DFT results

crystal; space group; system; functional; remark; result; experiment
nickel tantalate; P4_2/mnm; substitutional carbon impurity at the nickel site, 1 in every 4 substituted; r2SCAN; -; "unit cell dimension a 4.752 Å; c-axis length 9.245 Å; average nearest-neighbor distance at the 6-coordinate dopant site 2.293 Å; volume change per atom 2.820 %"; -
Mo2SSeTe2; Cm; two-dimensional structure, layer count 1; rVV10; doubtful; ionisation energy 5.26 eV; -
SnSrBaO4; Cmcm; -; r2SCAN; -; CBM effective mass 0.38 m_0; -
SnPbSTe(010) surface; Cm; 8.6 Å thick film; HSE06; -; calculated VBM–CBM gap 1.32 eV; -
Bi3SbP4S4; P1; -; rVV10; -; cell volume per atom 27.3 Å3/atom; -
Co10VTa5; Immm; -; PET-OMat-S (machine-learned potential); -; "aggregate shear-wave velocity V_S 2.429 km/s; Θ_D (elastic) 346.8 K"; -
ordered Hg0.6Zn0.4Te(100) surface; C2; 5.0 Å thick film; HISS; -; calculated minimum direct band gap 2.886 eV; -
GeSi5; P2/c; neutral germanium antisite on the silicon site (site 1 of 3), 48-atom supercell; HSE06; -; "calculated width of the largest electronic gap close to E_F 1.067 eV; calculated electronic gap between occupied and empty levels 1.067 eV"; -
CrMo4V8(110) surface; C2/m; 7.6 Å thick film; optPBE-vdW; doubtful: it includes the strain energy of another functional's geometry; surface energy σ 3.01 J/m^2; -
V2TaN(001) surface; C2/m; 5.6 Å thick film; LDA; doubtful; work function φ 3.79 eV; -
MgCdZn2Se4; Pmm2; Be substituting for Mg, 1 in 4; r2SCAN; -; energy of substitution 1.28 eV; -
Al2RhZr6; P-62m; substitutional mercury impurity at the aluminum site, 1 in every 6 substituted; vdW-DF-cx; -; average DOS within approximately ±0.4 eV of the Fermi level 1.083 states/eV per atom; -
MoMgN2; P6_3/mmc; -; r2SCAN; -; ΔE_f -1.07 eV atom⁻¹; -
GaSi2P; I-42d; -; LDA; -; ΔE_f -0.05 eV atom⁻¹; -
AlZnY2; Fm-3m; neutral missing yttrium atom, supercell size: 32 atoms, reference: pure elements; HSE06; doubtful: it includes the strain energy of another functional's geometry; defect formation enthalpy ΔH_f 2.55 eV; -
In5Nb2(100) surface; P4/mbm; 10.0 Å thick film; HSE06; -; average DOS within approximately ±0.2 eV of the Fermi level 0.640 states/eV per atom; -
Rh3IrY2Ge4; C222; substitutional silicon impurity at the germanium site (next to 1 Ge and 4 Rh), 1 in every 12 substituted; r2SCAN; -; energy of substitution -0.62 eV; -
Hg2Zn2Cd2S3Se3; Cm; -; PET-MAD-S 1.6 (machine-learned potential); -; "G_H 18.74 GPa; modulus of elasticity (Hill average) 50.58 GPa; ω_max(Γ) of the simulation cell 299.0 cm⁻¹; formation energy referenced to the Cm phases of Cd2Hg4S3Se3 and Cd2Zn4S3Se3 11.57 meV atom⁻¹; ν_VRH 0.349; longitudinal acoustic velocity (polycrystalline average) 3.677 km/s"; -
Y3AsS2(10-10) surface; P-3m1; 13.6 Å thick film; r2SCAN; -; "mean distance to the closest neighbouring atom 2.732 Å; slab thickness d between the centres of the outermost atoms 12.41 Å; min. internuclear distance 2.608 Å"; -
D03 GaFe3; Fm-3m; -; PBEsol; -; "average DOS within approximately ±0.4 eV of the Fermi level 0.993 states/eV per atom; electron spin polarization in an energy window around E_F -24.50 %; largest atomic spin magnetic moment 2.410 Bohr magnetons"; ordered moment = 1.7 μB (for Fe)
ScGe3; Cmcm; -; r2SCAN+SOC; doubtful: it includes the strain energy of another functional's geometry; ΔE_f -0.39 eV atom⁻¹; -
SrSi7P10; P1; substitutional germanium impurity at the phosphorus site (site 3 of 10), 1 in every 20 substituted; r2SCAN; -; energy of substitution 1.50 eV; -
wolframite-type nickel(II) molybdate; -; -; WC; not the ground state; largest atomic spin magnetic moment 1.500 Bohr magnetons; NiMoO4 (C2/m): ordered moment = 1.45 μB (for Ni, 1.5 K, neutron powder diffraction)
PtNbS2Se2; Pm; two-dimensional structure, N = 3 layers; r2SCAN+D3(BJ); -; cleavage energy E_cl 0.49 J/m^2; -